Calculated properties

| compound | space group | system | experiment | method | remark | result |
|---|---|---|---|---|---|---|
| GaAgSc | P6̄m2 | - | - | HISS | - | bulk elastic modulus 92 GPa |
| K₆OTe₂ | P3̄m1 | - | - | r2SCAN | - | effective mass of electrons 0.32 mₑ |
| Cu₈Ag | I4/mmm | +2.4% biaxial strain in the (001) plane, other dimensions held | - | PET-OMAD-S (machine-learned potential) | without LO-TO splitting | highest phonon wavenumber at q = 0 (without LO–TO splitting) 227 cm^-1 |
| TaWGeSi3 | P4mm | - | - | LDA | - | density of states N(E) averaged over approximately EF ± 0.2 eV 0.234 states/eV per atom |
| ZrSnO4 | P21/c | - | - | r2SCAN | - | crystallographic density Dx 6.043 g/cm^3; mean nearest-neighbor separation 2.070 Å; a-axis length 5.817 Å; b 4.816 Å; lattice parameter c 5.794 Å; conventional unit-cell parameter β 112.0 ° |
| BiIn₂Au₂Sb | R3m | - | - | PBEsol | - | density of states N(E) averaged over approximately EF ± 0.2 eV 0.397 states/eV per atom; Hill-averaged shear modulus GH 12.56 GPa; polycrystalline Young's modulus (Hill) 35.66 GPa; elastic modulus C11 91.65 GPa; elastic modulus C12 65.58 GPa; elastic modulus C13 64.25 GPa |
| SnIn₂CdO₆ | R3 | - | - | RS-DDH | - | calculated bandgap 3.05 eV |
| RuHfI₆ | P3̄1m | +1.5% biaxial strain in the (0001) plane, other dimensions held | - | HSE06+D3 | - | frequency of the lowest Γ-point optical mode (negative values denote imaginary frequencies) -33.03 cm^-1 |
| cotunnite HfO2 | Pnma | -1.2% biaxial strain in the (001) plane | unstrained HfO2 (phase not stated): static permittivity = 25 (bulk value) | PBEsol | - | low-frequency dielectric constant 23.6 |
| Cu₂Ru₂YC | P4/mmm | - | - | PBEsol | - | ab-plane ρ × λ 12.11 10⁻¹⁶ Ω m²; out-of-plane (c-axis) ρλ product 14.47 10⁻¹⁶ Ω m²; Poisson's ratio (Voigt–Reuss–Hill average) 0.355; speed of sound (longitudinal, polycrystalline) 5.674 km s⁻¹; S-wave velocity of the polycrystalline material 2.692 km s⁻¹; θD from elastic constants 372.6 K |
| CuSeO₃ | P1̄ | - | CuSeO3 (P21/c): volume = 13.36 Å³/atom (diffraction) | r²SCAN+D3(BJ) | not the ground state | cell volume per atom 13.8 Å³ per atom |
| NaH₂I | P2₁/m | - | - | PBEsol+D3 | - | enthalpy of formation -0.75 eV per atom |
| K4GaBr5 | I4 | - | - | rSCAN | - | mh* (harmonic average over directions) 1.236 mₑ |
| CuLiFrPo₂ | I4̄m2 | - | - | HISS | - | cell volume per atom 32.6 Å³ per atom |
| Cd₃MgSeS₃ | Amm2 | - | - | GW (G₀W₀@PBEsol) | - | calculated bandgap 2.04 eV |
| NaPt2S3 | R-3m | - | - | r2SCAN | - | cell volume per atom 20.6 Å³ per atom |